tetragonal Ni₅Pt₂Fe₂Mn (space group P4/mmm, #123) by PBEsol+DMFT => calculated electronic band gap 0.00 eV
Pt3Ni2 (space group P-1), no spin by r²SCAN => calculated electronic band gap 0.00 eV
monoclinic Ag₂CO₃, +1.5% uniaxial strain along [100] by r²SCAN => calculated electronic band gap 0.79 eV; vs measured: unstrained Ag2CO3 (monoclinic, P21/m): band gap 2.5 eV
half-Heusler CuMgSb (space group F4̄3m, #216), +3% biaxial strain in the (001) plane, other dimensions held by LDA => calculated electronic band gap 0.00 eV
hexagonal AuAgCs₆O₂ (space group P6̄m2, #187) by HSE06 => calculated electronic band gap 2.30 eV
MgTaVO6 (space group Cm) by B3PW91 => calculated electronic band gap 4.32 eV
wurtzite ZnTe (space group P6₃mc, #186), -1.6% biaxial strain in the (10-10) plane by N12 => calculated electronic band gap 1.39 eV; vs measured: ZnTe (P63mc): band gap 2.3 eV (nanostructure, micro-photoluminescence of single nanowires at room temperature)
orthorhombic Mn₃Pd₃PtFe (space group Pmm2, #25) by PBEsol+DMFT (remark: not the ground state) => calculated electronic band gap 0.00 eV
cubic AlMn (space group Pm3̄m, #221), +1.5% uniaxial strain along [111] by HSE06 => calculated electronic band gap 0.00 eV
γ-MgH₂, +0.8% uniaxial strain along [010] by TM => calculated electronic band gap 3.93 eV
MnCr2O8 (space group P-3), spins parallel by r2SCAN+rVV10 => calculated electronic band gap 1.61 eV
trigonal BaMg₂AsBi (space group P3m1, #156), Cm order with 50% unlike pairs by TASK => calculated electronic band gap 1.65 eV
tetragonal Ni₅Pt₂Co (space group I4/mmm, #139) by OFR2 => calculated electronic band gap 0.00 eV
monoclinic C₆H₈N₂O₂ (space group P2₁/c, #14), -2% biaxial strain in the (010) plane by r2SCAN+D4 => calculated electronic band gap 2.45 eV
hexagonal CuAuBa₂P₂ (space group P6̄m2, #187), at 6 GPa by HSE06 => calculated electronic band gap 0.00 eV
cubic MnCrV₂ (space group Fm3̄m, #225) by r²SCAN => calculated electronic band gap 0.00 eV